With PBE0, we obtain for Ba₅(BO₃)₃Br [C222₁, no. 20] a calculated smallest valence-to-conduction band separation at the same k-point of 6.22 eV, a calculated density of 4.966 g/cm3 and a signed distance to the hull of all other phases (positive above) of 0 meV per atom.
With HSE06, we obtain for PtThS₂ [P3m1, no. 156] a calculated smallest valence-to-conduction band separation at the same k-point of 0.53 eV and a calculated E_g (with SOC) of 0.45 eV.
Calculations on Li₂Al₂SiO₆ [C222, no. 21] with HSE06 yield a calculated smallest valence-to-conduction band separation at the same k-point of 6.45 eV.
With HSE06, we obtain for scheelite-type hafnium germanate a calculated smallest valence-to-conduction band separation at the same k-point of 6.31 eV.
Calculations on SiTe (silicon monotelluride) [Cmc2₁, no. 36] with r²SCAN+rVV10 yield a calculated smallest valence-to-conduction band separation at the same k-point of 0.73 eV.
Calculations on RbCu2I3 [Cmcm] with HSE06 yield a calculated smallest valence-to-conduction band separation at the same k-point of 3.59 eV and a calculated E_g (with SOC) of 3.38 eV.
With HSE06, we obtain for K₂TeS₄ [C2/m, no. 12] a calculated smallest valence-to-conduction band separation at the same k-point of 2.45 eV and a calculated E_g (with SOC) of 2.35 eV.
With HSE06, we obtain for BeAl₂SiN₄ [Pc, no. 7] a calculated smallest valence-to-conduction band separation at the same k-point of 6.51 eV.
Calculations on Ag₂InGaTe₄ [I4̄, no. 82] with HSE06 yield a calculated smallest valence-to-conduction band separation at the same k-point of 1.13 eV and a calculated E_g (with SOC) of 0.90 eV. In experiments on AgGa0.5In0.5Te2 (alloy, I-42d), the band gap is 1.14 eV (film, optical absorption) and the band gap is 1.12 eV (film, 295 K, optical absorption edge).
Calculations on LiGeF5 [C2/c] with HSE06 yield a calculated smallest valence-to-conduction band separation at the same k-point of 8.10 eV and a calculated E_g (with SOC) of 8.10 eV.
Calculations on BaSrSiO₄ [P3̄m1, no. 164] with HSE06 yield a calculated smallest valence-to-conduction band separation at the same k-point of 6.00 eV.
Calculations on LiPN2 [I-42d] with HSE06 yield a calculated smallest valence-to-conduction band separation at the same k-point of 6.02 eV.
With r²SCAN+U, we obtain for KYMnWO6 [P21] a calculated smallest valence-to-conduction band separation at the same k-point of 2.80 eV and a calculated E_g (with SOC) of 2.61 eV.
Calculations on Ba₂GeS₄ [Pnma, no. 62] with HSE06 yield a calculated smallest valence-to-conduction band separation at the same k-point of 3.36 eV.
With HSE06, we obtain for Li2B2O4(OH)4 [P21/c] a calculated smallest valence-to-conduction band separation at the same k-point of 6.09 eV.
With HSE06, we obtain for Ca₂V₃O₈ [C2/m, no. 12] a calculated smallest valence-to-conduction band separation at the same k-point of 2.72 eV, a calculated density of 3.85 g/cm3 and a signed distance to the hull of all other phases (positive above) of 31 meV per atom.
Calculations on Cd(NH2)I [Pmma] with HSE06 yield a calculated smallest valence-to-conduction band separation at the same k-point of 3.63 eV.
With HSE06, we obtain for LiSi₂O₄(OH) [C2/m, no. 12] a calculated smallest valence-to-conduction band separation at the same k-point of 6.37 eV.
Calculations on C₅H₁₀N₂F₂ [C2/c, no. 15] with HSE06 yield a calculated smallest valence-to-conduction band separation at the same k-point of 6.82 eV.
Calculations on NaLi₂Cu₃As₂ [R3̄m, no. 166] with r²SCAN yield a calculated smallest valence-to-conduction band separation at the same k-point of 0.32 eV and a calculated E_g (with SOC) of 0.00 eV.
With HSE06, we obtain for Ca3AsP2 [P-62m] a calculated smallest valence-to-conduction band separation at the same k-point of 1.73 eV.
Calculations on 3C-aluminum nitride with HSE06 yield a calculated smallest valence-to-conduction band separation at the same k-point of 5.59 eV. In the lab, AlN (F-43m) shows a smallest direct gap of 5.93 eV (film, spectroscopic ellipsometry).
Calculations on AlSiS [R3̄m, no. 166] with HSE06 yield a calculated smallest valence-to-conduction band separation at the same k-point of 2.16 eV.
Calculations on orthorhombic barium fluoride with HSE06 yield a calculated smallest valence-to-conduction band separation at the same k-point of 9.12 eV. In the lab, BaF2 (fluorite, Fm-3m) shows a smallest direct gap of 11.0 eV (single crystal, Γ15-Γ1 interband transition, above exciton peak, reflection spectra).
With HSE06, we obtain for body-centered cubic silver phosphate a calculated smallest valence-to-conduction band separation at the same k-point of 1.91 eV and a calculated E_g (with SOC) of 1.76 eV.
With HSE06, we obtain for K2ZnSiTe4 [C2/c] a calculated smallest valence-to-conduction band separation at the same k-point of 1.77 eV.
Calculations on CaSb4Te7 [P-3m1] with HSE06 yield a calculated smallest valence-to-conduction band separation at the same k-point of 0.76 eV.
With HSE06, we obtain for Rb3HTe [Pm-3m] a calculated smallest valence-to-conduction band separation at the same k-point of 3.56 eV.
Calculations on Rb₂NaScF₆ [Fm3̄m, no. 225] with HSE06 yield a calculated smallest valence-to-conduction band separation at the same k-point of 9.38 eV and a calculated E_g (with SOC) of 9.37 eV.
Calculations on BaMg₂Si₂O₇ [C2/c, no. 15] with HSE06 yield a calculated smallest valence-to-conduction band separation at the same k-point of 6.57 eV and a calculated E_g (with SOC) of 6.47 eV.
With r²SCAN+U, we obtain for TlCu(CO3)(OH) [P63/m] a calculated smallest valence-to-conduction band separation at the same k-point of 2.44 eV.
Calculations on Ag₂InBO₄ [I4̄, no. 82] with HSE06 yield a calculated smallest valence-to-conduction band separation at the same k-point of 1.76 eV.